Computed values

| Formula | Symmetry | Case | lab value | Functional | Remark | Result |
|---|---|---|---|---|---|---|
| orthorhombic TiCuN2 | Pnma | - | - | rSCAN | - | DOS near EF (about ±0.4 eV) 0.253 states/eV per atom |
| 1T-SnSe2 | P-3m1 | - | volume = 25.74 Å³/atom (diffraction) | PBEsol | - | average volume per atom 26 Å^3/atom |
| HfZrSnSe6 | P3m1 | at 1 GPa | - | PBEsol | - | lattice parameter a 4.710 angstrom; length of lattice vector c 11.21 angstrom; ρ 6.646 g/cm3; ⟨dNN⟩ 2.714 angstrom; shortest center-to-vertex distance in the Zr coordination polyhedron 2.601 angstrom; maximum first-shell bond length around zirconium 2.862 angstrom |
| trigonal InPd3NiSb | P3m1 | - | - | OFR2 | - | DOS near EF (about ±0.2 eV) 0.553 states/eV per atom |
| trigonal RuSrTeO6 | P312 | - | - | SevenNet-l3i5 (machine-learned potential) | - | C44 32.89 GPa; ν_VRH 0.330; aggregate compressional wave velocity VP 5.048 km s⁻¹; transverse wave speed cT in a polycrystalline solid 2.545 km s⁻¹; elastic Debye temperature θD 347.2 K |
| triclinic C4H4BI3N2 | P-1 | - | - | PET-MAD-S 1.6+D3(BJ) (machine-learned potential) | - | heat of formation -0.2 eV/atom |
| orthorhombic RuCo3Eu2Si4 | C222 | - | - | PBEsol | - | magnetic moment per atom 1.4 μ_B/atom |
| orthorhombic ZnCu2Pd6 | Fmmm | - | - | PBEsol | - | DOS near EF (about ±0.2 eV) 0.813 states/eV per atom; arithmetic mean of the Voigt and Reuss shear moduli 59.69 GPa; Young's modulus (Voigt–Reuss–Hill average) 161.9 GPa; ν_VRH 0.356; aggregate compressional wave velocity VP 4.883 km s⁻¹; transverse wave speed cT in a polycrystalline solid 2.306 km s⁻¹ |
| orthorhombic Tl3KI4 | Cmmm | - | - | SevenNet-0 (machine-learned potential) | - | average volume per atom 46 Å^3/atom |
| Ba2CaTe3 | P-3m1 | - | - | OFR2 | - | average volume per atom 38 Å^3/atom |
| monoclinic SnS | P21/m | ε_biax = +1.5% in the (010) plane | unstrained SnS (Pnma): volume = 24.54 Å³/atom (diffraction) | PET-MAD-S 1.6 (machine-learned potential) | - | average volume per atom 26 Å^3/atom |
| tetragonal MgRbAs | P4/nmm | - | - | rSCAN | - | electron effective mass 0.16 m_0 |
| monoclinic CaCu2SiS3Se | Cm | - | - | PBEsol | - | computed bandgap 1.4 eV |
| rhombohedral SnCu5 | R32 | +1.5% shear, axes [1-100] and [0001] | unstrained SnCu5 (phase not stated): band gap = 0 eV (metallic, no gap) | PBEsol | - | computed bandgap 0.0 eV |
| monoclinic MoSeTe | C2/m | - | - | r²SCAN+rVV10 | without LO-TO splitting | highest optical phonon frequency at Γ 284 cm-1 |
| trigonal CrMgRbCsH6 | P3m1 | AFM, alternating (10-11) planes | - | HSEsol | - | computed bandgap 2.0 eV |